First-principles data

Within GAM, LaIrCoO6 in P312 (at 8 GPa) is found to have a density of states within about 0.2 eV of the Fermi energy of 0.346 states/eV per atom, a spin polarization near the Fermi level of -28.50 % and a maximum site-projected spin moment of 1.124 Bohr magnetons. In the lab, unstrained GaP0.5As0.5 (alloy, F-43m) shows a band gap of 2.0 eV (300 K). CuAu-ordered GaP₀.₅As₀.₅ ((001) plane strained biaxially by +1%) was studied in DFT (PBEsol), where its calculated Eg equals 0.93 eV. Within DFT (PBEsol), YLuIn2Al4 in P4/mmm (remark: without LO-TO splitting) is found to have a top zone-centre optical mode of 272 1/cm. α-TeVO4 in P21/c (+1.5% biaxial strain in the (100) plane, other dimensions held) was studied in r2SCAN meta-GGA, where its mean nearest-neighbor separation equals 1.843 Å, its shortest V–neighbor distance in the first coordination shell equals 1.706 Å and its longest V bond length in the first coordination shell equals 2.104 Å. ordered Hf₀.₇₅Zr₀.₂₅O₂ in P-4m2, #115 was studied in r2SCAN meta-GGA, where its ρ equals 9.472 g/cm^3, its mean nearest-neighbor separation equals 2.057 Å, its lattice parameter along the a axis equals 3.571 Å, its c lattice constant equals 10.37 Å and its ⟨d⟩ from the Zr site to its 8 NNs equals 2.229 Å. Within DD-r2SCANH, BaNiF6 in R-3m (+4.5% biaxial strain in the (0001) plane, other dimensions held) is found to have a calculated min. direct gap of 6.274 eV. ordered Hg₀.₅Zn₀.₅S₀.₂₅Te₀.₇₅ in Pmmm, #47 (keeping the Hg₂Sn₂STe₃ lattice) was studied in DFT-LDA, where its density of states within about 0.2 eV of the Fermi energy equals 0.418 states/eV per atom. Within DFT (PBEsol), Co4Pt5Cu in P4/mmm is found to have a minimum optical phonon frequency ω_min at the Γ point (imaginary modes negative) of 47.20 1/cm. MnCoPtAl in F-43m, #216 was studied in vdW-DF2, where its magnetic moment per atom equals 1.25 μB per atom. Within MACE-MPA-0 (machine-learned potential), MoZrN₂ in P-6m2, #187 (remark: doubtful: it relaxed to a cell whose proportions differ from the given one's by over 8%) is found to have a bulk modulus B of 222 GPa. C2H3N in P21/c (at 6 GPa) was studied in DFT-LDA, where its harmonic average of the effective mass of holes over crystal directions equals 1.698 mₑ. Within r2SCAN meta-GGA, FeV₂S₄ in C2/m, #12 (remark: doubtful) is found to have a formation energy from the elements of -0.98 eV atom⁻¹. Within rVV10, C₁₀H₁₂N₂ in P2₁/c, #14 (under 1 GPa) is found to have a calculated min. direct gap of 3.743 eV. Within rev-vdW-DF2, CSe2 in Cmce is found to have a strong optical absorption onset E_onset at 10 μm⁻¹ of 2.181 eV, a reflectivity at 589 nm of 34.63 %, a real part of the complex refractive index at 589 nm of 3.847, a k (589 nm) of 0.215, a real part of the complex refractive index at 193 nm of 1.502 and a k (193 nm) of 0.320. YAlCl6 in C2 (+2% biaxial strain in the (001) plane, other dimensions held) was studied in r2SCAN+D3(BJ) (remark: doubtful), where its electron band mass equals 1.49 mₑ. ordered V₃Al₀.₅Ga₀.₅ in Amm2, #38 was studied in DFT (PBEsol), where its calculated Eg equals 0.00 eV.